DFT results

Task: estimate the DFT (PBEsol) result for the Ni-Ir compound NiIr5 (space group No. 65) (+2% biaxial strain in the (001) plane, other dimensions held).
Answer: calculated energy gap 0.0 eV

Q: What does DFT (r2SCAN) give for TiWAs (titanium tungsten arsenide) (space group No. 189)?
A: The calculated energy gap is 0.0 eV.

Q: What does hybrid DFT (HSE06) give for Pb3Se4Te2Zn3 (space group No. 156)?
A: The calculated energy gap is 0.8 eV.

Q: What does hybrid DFT (HSE06) give for Sn2BiScSe2S3 (space group Cm) (+3.6% biaxial strain in the (001) plane, other dimensions held)?
A: The calculated energy gap is 1.1 eV.

Q: What does optPBE-vdW give for CuAlF6 (copper aluminum fluoride) (space group No. 148)?
A: The calculated energy gap is 1.1 eV.

Task: estimate the SOGGA result for BOs6Si2 (space group No. 189).
Answer: calculated energy gap 0.0 eV

Task: estimate the DFT (r2SCAN) result for HfCo8 (space group I4/mmm) (spins ferromagnetic).
Answer: calculated energy gap 0.0 eV

Q: What does hybrid DFT (HSE06) give for the Zr-Mn-In compound Zr2Mn3In (space group No. 166) (at 5 GPa)?
A: The calculated energy gap is 0.0 eV.

Q: What does MS2 give for HfGaB4 (hafnium gallium boride) (space group No. 71)?
A: The calculated energy gap is 0.0 eV.

Q: What does hybrid DFT (HSE06) give for RuWO4 (ruthenium tungsten oxide) (space group No. 109)?
A: The calculated energy gap is 0.8 eV.

Task: estimate the hybrid DFT (HSE06) result for the Pt-Cu compound Pt3Cu5 (space group No. 99).
Answer: calculated energy gap 0.0 eV

Task: estimate the LDA (VWN) result for CdHgSe2 (space group P4/mmm).
Answer: calculated energy gap 0.0 eV

Q: What does HSE06@PBE give for HfO8PbSi2 (space group No. 143)?
A: The calculated energy gap is 3.6 eV.

Task: estimate the HSE06@PBE result for PbSnS2 (lead tin sulfide) (space group No. 38) (on the lattice of PbSnSe2).
Answer: calculated energy gap 1.5 eV
Experimentally, unstrained PbSnS2 (Pnma) has an optical gap of 1.05 eV.

Q: What does r2SCANh give for La2PbZrO6 (space group R3)?
A: The calculated energy gap is 4.1 eV.

Task: estimate the DFT (PBEsol) result for Si (silicon).
Answer: calculated energy gap 0.5 eV
As measured, Si (Fd-3m) has a band gap of 1.12 eV (diamond cubic, 300 K, absorptance spectroscopy with Tauc analysis).

Q: What does HSE06+D3(BJ) give for C8H7ClO2Ru (space group No. 2)?
A: The calculated energy gap is 4.0 eV.

Q: What does DFT (PBEsol) give for the Hf-Zr-Zn compound HfZr4Zn (space group No. 123) (-1.5% biaxial strain in the (100) plane)?
A: The calculated energy gap is 0.0 eV.

Q: What does optB88-vdW give for the Ca-Ir-Al compound CaIr2Al7 (space group No. 139)?
A: The calculated energy gap is 0.0 eV.

Q: What does hybrid DFT (HSE06) give for TaRu5CoAl5 (space group I-4m2)?
A: The calculated energy gap is 0.0 eV.

Q: What does DFT (PBEsol) give for Hf4MoGa (space group P4/mcc) (on the lattice of Hf4FeGa)?
A: The calculated energy gap is 0.0 eV.

Q: What does B3LYP give for Pb5S3SnTe3 (space group No. 156) (-1.2% uniaxial strain along [0001])?
A: The calculated energy gap is 1.2 eV.

Task: estimate the hybrid DFT (HSE06) result for W (space group Cccm).
Answer: calculated energy gap 0.0 eV
In experiments on W (Im-3m), the band gap is 0 eV (a metal, no gap).

Task: estimate the HISS result for cubic CaSiO3 perovskite (space group Pm-3m).
Answer: calculated energy gap 7.3 eV

Task: estimate the hybrid DFT (HSE06) result for GeO2Pt (space group No. 129).
Answer: calculated energy gap 0.0 eV

Task: estimate the hybrid DFT (HSE06) result for SnVMoS6 (space group P3m1) (at 4 GPa).
Answer: calculated energy gap 0.0 eV

Q: What does DFT (r2SCAN) give for Hf2Pt3Mn3 (space group Pmmm)?
A: The calculated energy gap is 0.0 eV.

Q: What does r2SCANh give for Pb2SeTe3Zn2 (space group No. 115) (at 1.5 GPa)?
A: The calculated energy gap is 0.5 eV.

Task: estimate the MS-PBEl result for Ge3Sn3C4 (space group R3m).
Answer: calculated energy gap 0.0 eV

Task: estimate the r2SCAN+rVV10 result for CdInLaSe2Te (space group No. 6).
Answer: calculated energy gap 1.3 eV

Q: What does HISS give for Nb3Mo3GaGe (niobium molybdenum gallium germanide) (space group No. 146)?
A: The calculated energy gap is 0.0 eV.

Q: What does GAM give for Pb3Si3N8 (space group P-6)?
A: The calculated energy gap is 0.0 eV.